DFT results

MgV2O6 (C2/m), +1.6% biaxial strain in the (001) plane; DD-r2SCANH (remark: doubtful: this method may have relaxed the cell to another structure than the given one); calculated band gap: 5.25 eV
orthorhombic Bi2SiO5 (Cmc21); DFT-HSE06; calculated band gap: 4.00 eV
Ge1 Hf2 Si2 V1 (Cmmm), on the lattice of Ti2VSi2Ge; DFT (LDA); calculated band gap: 0.00 eV
Mg4 Se3 Te1 (Cm), +1% uniaxial strain along [010]; r2SCANh+SOC; calculated band gap: 3.07 eV
Hf1 Se10 V4 (P-3m1); N12; calculated band gap: 0.00 eV
Cu3 Nb2 (Immm), on the lattice of Nb2Pd3; HSEsol; calculated band gap: 0.00 eV
Mg3 Se4 Sn1 (P4/mmm); DFT-HSE06; calculated band gap: 0.00 eV
Ag1 In1 Te2 (I-42m), +1% biaxial strain in the (110) plane, other dimensions held; DFT-PBEsol; calculated band gap: 0.99 eV; vs experiment: unstrained Ag1 In1 Te2 (I-42d): band gap 1.04 eV
Mg1 O2 Zn1 (R3m); r2SCAN0; calculated band gap: 4.45 eV; vs experiment: Mg0.5Zn0.5O (alloy): band gap 4.5 eV (film)
As2 Ga1 In1 (I-42d); SCAN+rVV10; calculated band gap: 0.29 eV; vs experiment: Ga0.5In0.5As (alloy, F-43m): band gap 0.72 eV (polycrystal, 300 K, direct, n = 5e16 to 2.5e18 cm-3, photoconductivity)
Ag1 Pd1 Zr4 (I422); DFT-PBEsol; calculated band gap: 0.00 eV
Cl6 In1 K3 (R-3); DFT-HSE06; calculated band gap: 5.25 eV